{"compound": "rhombohedral Y2Pt3Al", "space_group": "R-3m", "method": "r²SCAN", "mass per unit volume [g/cm³]": 11.83, "crystal binding energy relative to isolated atoms [eV atom⁻¹]": 6.06, "total density of states (TDOS) at EF [per eV per atom]": 0.489}
{"compound": "monoclinic TlInSb2O8", "space_group": "C2", "method": "r2SCAN+rVV10", "volume [Å³/atom]": 12.5}
{"compound": "trigonal BiHfSbO6", "space_group": "P312", "method": "r2SCANh", "volume [Å³/atom]": 13.7}
{"compound": "Te2SO7", "space_group": "Pmn21", "method": "r²SCAN", "r2SCAN high-frequency relative permittivity": 3.72}
{"compound": "orthorhombic Ca2MnO3", "space_group": "Immm", "method": "r2SCAN+U", "mass per unit volume [g/cm³]": 3.96, "energy relative to the most stable decomposition products [meV per atom]": 21}
{"compound": "NpOF2", "space_group": "P63/mmc", "method": "r2SCAN+rVV10", "volume [Å³/atom]": 11.9}
{"compound": "CaHf(BO3)2", "space_group": "R-3", "method": "PBE", "mass per unit volume [g/cm³]": 4.83, "energy relative to the most stable decomposition products [meV per atom]": -6, "crystal binding energy relative to isolated atoms [eV atom⁻¹]": 6.91}
{"compound": "hexagonal LaCo3", "space_group": "P63/mmc", "method": "r²SCAN", "formation energy per atom [eV atom⁻¹]": -0.04}
{"compound": "cubic Ni3Re4O12", "space_group": "Im-3", "method": "PBE", "net magnetic moment μ [μB per atom]": 0.00}
{"compound": "hexagonal TbCd3", "space_group": "P63/mmc", "method": "r²SCAN", "mass per unit volume [g/cm³]": 8.88, "energy relative to the most stable decomposition products [meV per atom]": -23, "total density of states (TDOS) at EF [per eV per atom]": 0.48}
{"compound": "orthorhombic LiTlCdCl4", "space_group": "Cmc21", "method": "r²SCAN", "net magnetic moment μ [μB per atom]": 0.00}
{"compound": "orthorhombic BaSn", "space_group": "Cmcm", "method": "r2SCAN+rVV10", "net magnetic moment μ [μB per atom]": 0.00}
{"compound": "TiOs3", "space_group": "Pm-3m", "method": "PBE", "formation energy per atom [eV atom⁻¹]": -0.12}
{"compound": "hexagonal YPtAs", "space_group": "P63/mmc", "method": "PBE", "mass per unit volume [g/cm³]": 9.64, "energy relative to the most stable decomposition products [meV per atom]": 19, "crystal binding energy relative to isolated atoms [eV atom⁻¹]": 5.44, "total density of states (TDOS) at EF [per eV per atom]": 0.33}
{"compound": "trigonal TiP2Se3S3", "space_group": "P-3", "method": "HSE06", "calculated minimum direct energy gap [eV]": 2.04}
{"compound": "monoclinic NaGa2H7", "space_group": "C2", "method": "r²SCAN", "mass per unit volume [g/cm³]": 1.65, "crystal binding energy relative to isolated atoms [eV atom⁻¹]": 2.35}
{"compound": "monoclinic chromium(II) fluoride (CrF2)", "space_group": "C2/m", "method": "r2SCAN+U", "mass per unit volume [g/cm³]": 3.62, "expt.": "CrF2 (P21/c): density = 3.79 g/cm³ (298 K)"}
{"compound": "LiGdO2", "space_group": "Pnma", "method": "PBE", "mass per unit volume [g/cm³]": 6.19, "energy relative to the most stable decomposition products [meV per atom]": -6, "crystal binding energy relative to isolated atoms [eV atom⁻¹]": 5.74}
{"compound": "monoclinic PbSnS2", "space_group": "P21/m", "method": "HSE06", "calculated bandgap [eV]": 1.21, "expt.": "PbSnS2 (Pnma): optical gap = 1.05 eV"}
{"compound": "CuBS2", "space_group": "I-42d", "method": "an optimally tuned hybrid with spin-orbit coupling", "calculated bandgap [eV]": 2.89, "expt.": "optical gap = 3.61 eV (at an unstated temperature, by diffuse reflectance, on a powder)"}
{"compound": "tetragonal Cs2Ag2F9", "space_group": "I4/m", "method": "r²SCAN", "formation energy per atom [eV atom⁻¹]": -1.73}
{"compound": "orthorhombic Rb2MgH4", "space_group": "Pnma", "method": "r²SCAN", "calculated bandgap [eV]": 4.44}
{"compound": "trigonal CsLa3O4F2", "space_group": "P-3m1", "method": "HSE06", "calculated bandgap [eV]": 4.60}
{"compound": "orthorhombic TlBeF3", "space_group": "Pnma", "method": "HSE06", "calculated minimum direct energy gap [eV]": 5.69}
{"compound": "monoclinic Ba10Tb6O15I8", "space_group": "P2/m", "method": "r2SCAN+rVV10", "rigidity modulus [GPa]": 14.6, "E [GPa]": 36.8}
{"compound": "YCu2BS4", "space_group": "I-42m", "method": "r²SCAN", "mass per unit volume [g/cm³]": 4.49, "energy relative to the most stable decomposition products [meV per atom]": 52, "crystal binding energy relative to isolated atoms [eV atom⁻¹]": 4.71}
{"compound": "monoclinic Hf2I3Br", "space_group": "P21/m", "method": "r2SCAN+rVV10", "net magnetic moment μ [μB per atom]": 0.00}
{"compound": "Li4InF7", "space_group": "F-43m", "method": "r²SCAN", "formation energy per atom [eV atom⁻¹]": -3.04}
{"compound": "vacancy-ordered double perovskite cesium tellurium bromide", "method": "r²SCAN", "calculated minimum direct energy gap [eV]": 2.48}
{"compound": "orthorhombic PtGaAl", "space_group": "Cmce", "method": "r²SCAN", "formation energy per atom [eV atom⁻¹]": -0.77}
{"compound": "monoclinic Mn3ReO6", "space_group": "P21/c", "method": "r2SCAN+rVV10", "formation energy per atom [eV atom⁻¹]": -1.90}
{"compound": "orthorhombic Ca2Co3Ru3B4", "space_group": "Imm2", "method": "r²SCAN", "volume [Å³/atom]": 11.9}